Simulation summary

| compound | symmetry | measured | method | average volume per atom [A^3/atom] |
|---|---|---|---|---|
| rock-salt TiN | Fm-3m | volume 9.51 Å³/atom (diffraction) | DFT-r2SCAN | 10 |
| NbCu | R-3m | - | SevenNet-0 (machine-learned potential) | 16 |